compound, symmetry, system, method, remark, result, experiment
Ni2 Sc1, Fd-3m, "Ti_Sc center, 1 in 8", PET-OMat-S (machine-learned potential), -, substitution energy 0.56 eV, -
(110)-oriented Fe2 Ni1 Pt1 surface, Pmmm, 4.2 Å film, DFT-PBEsol, doubtful, density of states within about 0.2 eV of the Fermi level 1.220 states/eV per atom, -
S4 Ta1 W1, P-6m2, "neutral Vac_S center (next to 3 Ta), 24-atom cell, from the pure elements", DFT-r2SCAN, doubtful: it includes the strain energy of another functional's geometry, defect formation energy 2.70 eV, -
(100)-oriented In1 O2 S2 Ta1 surface, Cmmm, 6.8 Å film, DFT-PBE, -, mean distance to the nearest neighbour 2.077 Å; distance between the film's outermost nuclei 6.611 Å; shortest distance between two atoms 1.805 Å, -
Hg3ZnSe2TeS, Pm, -, DFT-PBEsol, -, energy of formation -0.24 eV per atom, -
Mg5 O6 Zn1, Cmmm, "neutral Vac_Mg center (site 3 of 3), 24-atom cell", LAK, -, net spin moment of the cell 2 μB; largest spin moment on one atom 0.247 μB, -
NiZnInSb, P3m1, "(11-20) surface, 6.4 Å film", DFT-PBE, -, work function 4.51 eV, -
S4 Sn1 Zr1, C2/m, "freestanding sheet, 1 layer", rev-vdW-DF2, -, calculated band gap 0.24 eV, -
(110)-oriented ordered Nb0.5Ta0.5C surface, P4/mmm, 6.7 Å film, DFT-PBE, -, surface energy 1.51 J/m², -
MoC, F-43m, "(110) surface, 8.2 Å film", PET-OMat-S (machine-learned potential), -, surface energy 1.59 J/m², -
Cs1 I6 Rb1 Sn1, F-43m, "neutral Rb_Cs center, 36-atom cell", HSEsol, -, calculated widest gap near the Fermi level 2.043 eV; calculated gap between filled and empty levels 0.588 eV, -
Ag1 Mg1 Y1, P31m, "Sr_Y center, 1 in 9", r2SCAN+D3(BJ)-ATM, doubtful: it includes the strain energy of another functional's geometry, substitution energy 0.49 eV, -
Ba1 Pt1 Sb1, P-6m2, "neutral Vac_Sb center, 24-atom cell", LAK, -, density of states within about 0.4 eV of the Fermi level 0.507 states/eV per atom, -
(11-20)-oriented Al2 Li1 Na1 S4 surface, P3m1, 9.6 Å film, PBE+D3, -, calculated smallest direct gap 2.236 eV, -
ordered Sn0.75Si0.25, I-42d, -, DFT (LDA), -, density of states within about 0.2 eV of the Fermi level 0.485 states/eV per atom, -
Al1 Ga1 In2 O6, R3, -, DFT-PBE, -, hole mass (harmonic mean over directions) 1.678 m_e; energy of mixing from In3AlO6 and Ga3AlO6 in the R3 structure 5.843 meV/atom, -
Bi1 Li2 Nb1 O6, R3, "Hf_Nb center, 1 in 4", DFT-r2SCAN, -, net spin moment of the cell 1 μB; largest spin moment on one atom 0.136 μB, -
WS2, -, "neutral S-on-W antisite in a sheet, 36-atom cell", DFT-HSE06, -, calculated gap between filled and empty levels 0.881 eV, -
Ge2 Sn1 Te3, Cm, "In_Sn center, 1 in 4", vdW-DF2, doubtful: it includes the strain energy of another functional's geometry, substitution energy 0.37 eV, -
Nb2 O5, Cmmm, -, SevenNet-l3i5 (machine-learned potential), -, energy of formation -2.51 eV per atom, Nb2 O5 (phase not stated): formation enthalpy = -463.2 kcal/mol (298 K)
quartz (SiO2), P3221, "(0001) facet, 10.9 Å film", PBEsol+D3(BJ), doubtful: it includes the strain energy of another functional's geometry, surface energy 2.52 J/m², "SiO2 (quartz, P3121): mean surface energy = 0.78 J/m² (powder)"
Al1 N6 Sc5, C2/m, -, DFT-PBE, -, shortest distance between two atoms 2.150 Å, -
Al3 P2 Sb1, I-4m2, -, DFT-PBEsol, -, calculated band gap 0.90 eV, -
HfZr2Nb3N6, Pm, "neutral H interstitial, 24-atom cell, from the pure elements", DFT-PBE, doubtful: it includes the strain energy of another functional's geometry, defect formation energy 0.62 eV, -
BiSbSe3, R3m, "sheet, 2 layers", optB86b-vdW, doubtful: it includes the strain energy of another functional's geometry, cleavage energy 0.37 J/m², -
ordered MgBr1.5Cl0.5, Cm, -, PBE+D3(BJ), -, density 3.534 g/cm³; mean distance to the nearest neighbour 2.594 Å; lattice constant a 13.99 Å; lattice constant b 3.768 Å; lattice constant c 6.516 Å; β of the conventional cell 117.7 °, -
(010)-oriented Al1 In1 N4 Sc1 Y1 surface, Cm, 8.8 Å film, DFT-PBE, -, surface energy 1.07 J/m², -
HfNbO4, Pmmn, "(010) surface, 7.2 Å film", optB86b-vdW, -, electron affinity 3.44 eV, -
(010)-oriented Ag1 K2 S4 Ta1 surface, Fddd, 10.1 Å film, DFT-PBE, -, surface energy 0.20 J/m², -
baddeleyite-type NbNO, P21/c, -, DFT-PBE, -, calculated band gap 1.62 eV, NbNO (P21/c): band gap = 2.1 eV (film)
rock-salt PbSe, -, "neutral F_i center, 32-atom cell", DFT-PBE, -, calculated widest gap near the Fermi level 0.492 eV; calculated gap between filled and empty levels 0.000 eV, "undoped PbSe (Fm-3m): band gap = 0.26 eV (295 K, optical absorption edge)"
(110)-oriented C5 Hf6 surface, C2/m, 14.1 Å film, DFT-PBEsol, -, density of states within about 0.2 eV of the Fermi level 0.358 states/eV per atom, -